DFT results

r2SCAN+rVV10 predicts that the neutral Ti vacancy in Mg1 Rh3 Ti2 (P4/mmm) (24-atom cell, chemical potentials of the pure elements) (remark: doubtful: it includes the strain energy of another functional's geometry) has a formation enthalpy of 2.52 eV. PBEsol+DMFT gives Al5 Co2 Ta1(100) (I4/mmm) (7.8 Å thick film) a largest paramagnetic-state d-shell local moment at long times of 0.373 μ_B, a maximum instantaneous local moment of a d shell of 1.385 μ_B and a quasiparticle mass renormalisation of 1.286. PBEsol gives C4 Hf1 Nb2 V1(100) (I4/mmm) (11.1 Å thick film) a work function φ of 3.74 eV. In experiments on Ba2 Bi1 Nb1 O6 (double perovskite, R-3), the band gap is 2.8 eV (film, 300 K, UV-vis-NIR absorption). HSE06 predicts that neutral interstitial Ba in Ba2 Bi1 Nb1 O6 (R3) (30 atoms/cell) has a computed largest gap near E_F of 2.634 eV and a computed ε(lowest unoccupied) − ε(highest occupied) of 0.671 eV. optB88-vdW predicts that Hf1 Pd2 Sr1(110) (P4/mmm) (9.6 Å thick film) (remark: doubtful: it includes the strain energy of another functional's geometry) has a γ_surf of 1.07 J m⁻². HISS predicts that Al1 B2 Ga2 P5(010) (Cm) (7.1 Å thick film) has a valence band maximum below the vacuum level of 6.19 eV. r2SCAN+SOC gives Ir1 Ti3(110) (Fm-3m) (4.4 Å thick film) a work function φ of 4.14 eV. r2SCAN gives the neutral Cu vacancy in Cr1 Cu1 Pt6 (Fm-3m) (32 atoms/cell) a mean outward displacement of first-shell atoms from the defect site of -0.026 Å and a largest displacement magnitude among host-lattice atoms of 0.026 Å. AM05 predicts that a substitutional Ta impurity at the Nb site (15-fold site) in Cu3 Nb4 (Cmmm) (1 of 16 replaced) (remark: doubtful: it includes the strain energy of another functional's geometry) has a substitution energy of -0.02 eV. LDA predicts that Ni3 Pd1 Sc4(10-10) (R-3m) (6.5 Å thick film) has an average DOS within approximately ±0.2 eV of the Fermi level of 0.813 states/eV per atom. r2SCAN predicts that Mo1 Si10 Ta2 W2 (Fmm2) has a unit cell dimension a of 4.581 Å, a length of lattice vector b of 7.932 Å and a unit-cell parameter c of 22.83 Å. r2SCAN predicts that Al1 Ge1 Sc1 Se1 (I-4m2) has a density of 4.585 g/cm³, an average nearest-neighbor distance of 2.649 Å, a unit cell dimension a of 5.502 Å, a unit-cell parameter c of 10.70 Å, a mean bond length at the Sc site for 6-fold coordination of 2.743 Å and a mean bond length at the Al site for 6-fold coordination of 2.709 Å. r2SCAN+SOC gives the neutral Ir vacancy in Hf1 Ir1 Mo1 Zr1 (F-43m) (32-atom cell, chemical potentials of the pure elements) (remark: doubtful: it includes the strain energy of another functional's geometry) a formation enthalpy of 4.47 eV. r2SCAN gives Ag5 Au6 Sn1(010) (C2/m) (8.7 Å thick film) an average nearest-neighbor distance of 2.796 Å, a geometric slab thickness excluding atomic radii of 7.239 Å and a shortest interatomic distance of 2.775 Å. r2SCAN+D3(BJ) predicts that Cd3 Sc6 Si1 Zn2 (Amm2) has an average DOS within approximately ±0.4 eV of the Fermi level of 0.689 states/eV per atom and a mixing energy relative to Sc6Zn5Si and Sc6Cd5Si in the Cmmm structure of 20.27 meV/atom. HSE03 gives Cd2 Mg1 Se5 Zn2(11-20) (R3m) (8.3 Å thick film) an E_vac − E_CBM of 3.81 eV. PBEsol predicts that Nb1 O4 W1 (I41md) has an average DOS within approximately ±0.4 eV of the Fermi level of 0.329 states/eV per atom. r2SCAN gives As1 Au2 P1 Sr2(11-20) (P-6m2) (4.4 Å thick film) an E_vac − E_CBM of 2.77 eV. PET-OMat-S (machine-learned potential) predicts that C1 Mo1 Ti1 (I41md) has a Voigt–Reuss–Hill shear modulus of 52.89 GPa, a Young's modulus E in the Hill approximation of 145.7 GPa, a c11 of 408.6 GPa, a c12 of 134.8 GPa, a c13 of 121.1 GPa and a c33 of 257.0 GPa. BEEF-vdW gives Ba1 Ca1 Pt1(100) (P4/nmm) (11.8 Å thick film) an average DOS within approximately ±0.2 eV of the Fermi level of 0.554 states/eV per atom. r2SCAN predicts that a substitutional Sn impurity at the Sc site in NiAs-type ScTe (P63/mmc) (1 of 24 replaced) has a unit cell dimension a of 4.176 Å, a unit-cell parameter c of 6.899 Å, a mean dopant–neighbour distance over the 6 closest atoms of 3.087 Å and a change in cell volume per atom of 1.334 %. When Cu0.3Ni0.7 (alloy) is measured, the saturation moment per atom is 0.17 μB (150 K, 23.4 nm thick film, at 4.5 kOe, polarized neutron reflectometry). r2SCAN predicts that Cu3 Ni7 (C2/m) has a total magnetic moment per atom of 0.41 μB/atom. LDA predicts that Sr substituting for Y in KYIn2Cl6 (R3) (1 in 4) has a total spin magnetic moment of the cell of 0.990 μ_B and a largest on-site spin moment of 0.333 μ_B. HSEsol gives La1 P1 Te1(010) (Pnma) (6.0 Å thick film) a computed energy band gap of 0.00 eV. HSE06 predicts that the neutral O vacancy (site 3 of 6) in Hf1 O6 Ti2 (P1) (36 atoms/cell) has a mean outward displacement of first-shell atoms from the defect site of 0.321 Å and a largest displacement magnitude among host-lattice atoms of 0.513 Å. r2SCAN gives Pb substituting for Bi in ZrPd6Bi (P4/mmm) (1 in 4) an average DOS within approximately ±0.4 eV of the Fermi level of 0.364 states/eV per atom. PBEsol+DMFT predicts that the neutral Te vacancy (4-fold site) in Au1 Ni1 Te4 (P2/m) (24 atoms/cell) has a largest paramagnetic-state d-shell local moment at long times of 0.153 μ_B and a maximum instantaneous local moment of a d shell of 1.026 μ_B. r2SCAN predicts that Cu1 Ni1 Te1(001) (P4/nmm) (5.8 Å thick film) has an average nearest-neighbor distance of 2.523 Å, a geometric slab thickness excluding atomic radii of 3.423 Å and a shortest interatomic distance of 2.456 Å. PBEsol gives Br1 Cs1 F1 (I4/mmm) a Voigt–Reuss–Hill shear modulus of 7.85 GPa, a Young's modulus E in the Hill approximation of 20.79 GPa, a c11 of 25.50 GPa, a c12 of 13.47 GPa, a c13 of 13.11 GPa and a c33 of 57.08 GPa. rMS-RPBEl predicts that the neutral Au vacancy in Al3 Au1 Ni4 (P4/mmm) (32 atoms/cell) (remark: doubtful: the average over energy may be far from the value at the Fermi level itself, and can even change the other way) has an average DOS within approximately ±0.4 eV of the Fermi level of 0.474 states/eV per atom. r2SCAN predicts that Ga3 La2 Rh4 Zn1 (P-4m2) has a unit cell dimension a of 4.312 Å and a unit-cell parameter c of 10.08 Å. r2SCAN gives IrIn5 (I4/mcm) an average DOS within approximately ±0.4 eV of the Fermi level of 0.344 states/eV per atom.